First-principles data

DFT (PBE) run on P, substitutional O (OP) in a sheet, +0.8% in-plane biaxial strain, 1 in 32 substituted (remark: doubtful) finished: E_vac − E_F = 4.77 eV
DFT (PBEsol) run on TiNbO4 [Cmmm], (010) slab, t_film = 6.8 Å finished: E_vac − E_F = 4.17 eV
vdW-DF-cx run on InCo [Pm-3m], (110) slab, t_film = 8.7 Å finished: E_vac − E_F = 4.46 eV
DFT (r2SCAN) run on NaTl-type LiZn [Fd-3m], (111) surface, 10.7 Å film finished: E_vac − E_F = 2.83 eV
DFT (PBEsol) run on NiTi [P21/m], (010) surface, 6.0 Å film finished: E_vac − E_F = 4.28 eV
DFT (r2SCAN) run on rock-salt TaC [Fm-3m], (001) slab, t_film = 6.7 Å finished: E_vac − E_F = 3.50 eV [experiment: work function = 4.3 eV ((001) face, experiment quoted from Aizawa)]
DFT (PBEsol) run on EuTe [Fm-3m], (001) slab, t_film = 15.9 Å finished: E_vac − E_F = 3.09 eV [experiment: EuTe (Fm-3m): work function = 3.6 eV]
DFT (PBEsol) run on CrB-type VB, (001) slab, t_film = 8.9 Å finished: E_vac − E_F = 4.01 eV
DFT-LDA run on Ni2Cu3 [C2/m], (001) slab, t_film = 11.8 Å finished: E_vac − E_F = 4.90 eV
DFT (PBEsol) run on HfSi2 [Fddd], (100) slab, t_film = 3.8 Å finished: E_vac − E_F = 3.75 eV [experiment: HfSi2 (Cmcm): work function = 4.51 eV (298 K)]
DFT (PBE) run on ordered Hf0.5Ti0.5N [P4/mmm], (110) slab, t_film = 6.6 Å finished: E_vac − E_F = 2.45 eV
DFT (PBE) run on Fe2NiNO [I4mm], (110) slab, t_film = 5.9 Å finished: E_vac − E_F = 4.30 eV
DFT (PBEsol) run on CaGaN [P4/nmm], (100) surface, 5.3 Å film (remark: doubtful) finished: E_vac − E_F = 3.79 eV
PW91 run on Rh [Fm-3m], (111) surface, 10.9 Å film finished: E_vac − E_F = 5.18 eV [experiment: work function = 5.6 eV ((111) face)]
RPBE run on Ti4CS [I-4m2], (100) slab, t_film = 6.7 Å finished: E_vac − E_F = 2.94 eV
DFT (PBE) run on ordered W0.25Mo0.75 [P4/mmm], (110) slab, t_film = 6.7 Å finished: E_vac − E_F = 4.72 eV
DFT (r2SCAN) run on CoSi2, (111) film, about 12 Å thick, with Cu for the outermost Si finished: E_vac − E_F = 4.38 eV
DFT-LDA run on Sc4AlN5 [C2/m], (100) surface, 18.2 Å film finished: E_vac − E_F = 3.39 eV
DFT-LDA run on TiVCo2Si2 [Pmn21], (100) slab, t_film = 3.6 Å finished: E_vac − E_F = 4.76 eV
DFT (PBEsol) run on CuS2 [Pa-3], (001) slab, t_film = 8.6 Å finished: E_vac − E_F = 5.19 eV
DFT (PBE) run on Ta2NbC3 [I4/mmm], (001) slab, t_film = 20.2 Å finished: E_vac − E_F = 3.76 eV
DFT (PBEsol) run on Sr2Pt2Cd [Immm], (100) slab, t_film = 4.5 Å finished: E_vac − E_F = 3.15 eV
DFT-LDA run on ZrTe2 [P-3m1], free-standing 2D crystal, number of layers: 2 finished: E_vac − E_F = 5.09 eV
DFT (PBE) run on moncheite (PtTe2), (11-20) slab, t_film = 8.1 Å finished: E_vac − E_F = 4.80 eV [experiment: PtTe2 (1T, P-3m1): work function = 4.65 eV (single crystal, (001) face, ultraviolet photoelectron spectroscopy)]
DFT (PBEsol) run on VO2(R), (100) slab, t_film = 4.5 Å finished: E_vac − E_F = 5.39 eV [experiment: VO2 (P21/c): work function = 4.81 eV]
DFT (PBEsol) run on TiSnSe4, Sb-on-Sn substitution (SbSn) in a sheet, 16.7% Sb-doped finished: E_vac − E_F = 5.69 eV
DFT (PBE) run on WZrSi2, (010)-oriented film, roughly 10 angstroms thick, using the ordered phase's crystallographic axes, outermost zirconium atoms replaced by vanadium finished: E_vac − E_F = 4.21 eV
DFT (PBE) run on ordered Ta0.5Nb0.5P [Cm], (010) slab, t_film = 5.0 Å finished: E_vac − E_F = 4.60 eV
DFT (PBE) run on Li2GaPTe [P4/mmm], (110) slab, t_film = 7.6 Å finished: E_vac − E_F = 4.40 eV
DFT (PBEsol) run on ordered Hf0.5Zr0.5C [P4/mmm], (110) slab, t_film = 4.7 Å finished: E_vac − E_F = 3.12 eV
PBE+D3(BJ) run on Al2SbAs [P4mm], sheet, 3 layers (remark: doubtful) finished: E_vac − E_F = 4.28 eV
PBE+D3(BJ) run on Zn2NCl [R3m], sheet, 2 layers (remark: doubtful: the k-mesh, or the interpolation on it, may be too coarse) finished: E_vac − E_F = 3.67 eV